First-principles data

Within MACE-MPA-0 (machine-learned potential), MgCd$_{2}$Zn$_{2}$O$_{5}$ (magnesium cadmium zinc oxide) (R3m, No. 160) is found to have a V/N of 14 Å3/atom. A two-dimensional structure of S4 Se2 Sn3 (+0.75% uniaxial strain in its plane, at right angles to a shortest lattice vector) was studied in DFT (PBEsol), where its transverse in-plane strain ε$_{trans}$ equals -0.172 %. PdNiGe (palladium nickel germanide) (P3m1, No. 156) was studied in PET-OMat-S (machine-learned potential), where its formation enthalpy equals -0.3 eV/atom. Within SevenNet-l3i5 (machine-learned potential), Mg$_{14}$AgSb (magnesium silver antimonide) (P-6m2, No. 187) (-1% uniaxial strain along [0001]) is found to have an energy difference ΔE with respect to the unstrained lattice of 0.209 meV/atom and a uniaxial stress σ (positive in tension) of -0.274 GPa. AuGaAl$_{2}$Sb$_{4}$ (gold gallium aluminum antimonide) (Cm, No. 8) was studied in DFT (PBE), where its formation enthalpy equals -0.1 eV/atom. Within DFT-LDA, Al1 Cu1 Sb4 Te8 (C2/m, No. 12) (-2% uniaxial strain along [010]) is found to have a V/N of 28 Å3/atom. Within DFT (PBEsol), the Li-Ag-Ga compound LiAgGa$_{2}$ (Fm-3m, No. 225) is found to have a D(E) averaged from about 0.2 eV below to about 0.2 eV above E$_{F}$ of 0.292 states/eV per atom, a ⟨v$_{F}$⟩ of 11.68 10⁵ m/s, a C$_{11}$ of 68.09 GPa, a C$_{12}$ of 68.42 GPa and a C$_{44}$ of 42.04 GPa. CaCN2 (R-3m) (+2.4% uniaxial strain along [11-20]) was studied in SCAN, where its V/N equals 15 Å3/atom. Experiment gives unstrained CaCN2 (R-3m) a volume of 14.54 Å³/atom (diffraction).